First-principles data

## Pb2SSe (space group Pmmn)
GGA-PBEsol results
volume: 27.0 Å³ per atom

## monoclinic ordered GeSe0.5Te0.5 (space group P2_1/m)
rev-vdW-DF2 results
volume: 25.8 Å³ per atom

## monoclinic SnMgO2 (tin magnesium oxide) (space group Pm), at 1.5 GPa
rev-vdW-DF2 results
volume: 15.7 Å³ per atom

## tetragonal tungsten silicide, -1.6% biaxial strain in the (001) plane
MACE-MPA-0 (machine-learned potential) results
volume: 13.2 Å³ per atom
lab value: unstrained WSi2 (I4/mmm): volume = 13.48 Å³/atom (diffraction)

## beta-trisilicon tetranitride, +1.5% uniaxial strain along [11-20]
MACE-MPA-0+D3(BJ) (machine-learned potential) results
volume: 10.5 Å³ per atom
lab value: unstrained Si3N4 (P63/m): volume = 10.39 Å³/atom (200 K, diffraction)

## orthorhombic K3TaNb2O9 (potassium tantalum niobium oxide) (space group Cmmm), +0.8% biaxial strain in the (001) plane
GGA-PBEsol results
volume: 12.8 Å³ per atom

## CaPbO2 (space group Pmma)
MACE-MPA-0 (machine-learned potential) results
volume: 17.1 Å³ per atom

## monoclinic Ga2B3N3P2 (space group Cm), at 5 GPa
PET-OMat-S (machine-learned potential) results
volume: 10.2 Å³ per atom

## rhombohedral ordered Mg0.5Zn0.5O (space group R3m)
GGA-PBEsol results
volume: 11.9 Å³ per atom

## monoclinic Al3NPAs (space group Cm)
GGA-PBEsol results
volume: 17.3 Å³ per atom

## hexagonal BaCaMn2O6 (barium calcium manganese oxide) (space group P-6m2)
GGA-PBE results
volume: 13.0 Å³ per atom

## cubic Laves phase LaAl2 (space group Fd-3m)
vdW-DF-cx results
volume: 22.0 Å³ per atom

## beta-molybdenum diboride
GGA-PBEsol results
volume: 9.0 Å³ per atom
lab value: MoB2 (P6/mmm): volume = 8.27 Å³/atom (diffraction)

## high-temperature clinoenstatite (magnesium metasilicate)
rigid-ion Morse (force field) results
volume: 11.0 Å³ per atom
lab value: MgSiO3 (Pbca): volume = 10.43 Å³/atom (diffraction)

## monoclinic GaAlO3 (gallium aluminum oxide) (space group Cm), -1% biaxial strain in the (100) plane
GGA-PBE results
volume: 10.2 Å³ per atom

## trigonal RuRhCo8 intermetallic (space group P3m1), -1% uniaxial strain along [11-20]
GGA-PBE results
volume: 11.6 Å³ per atom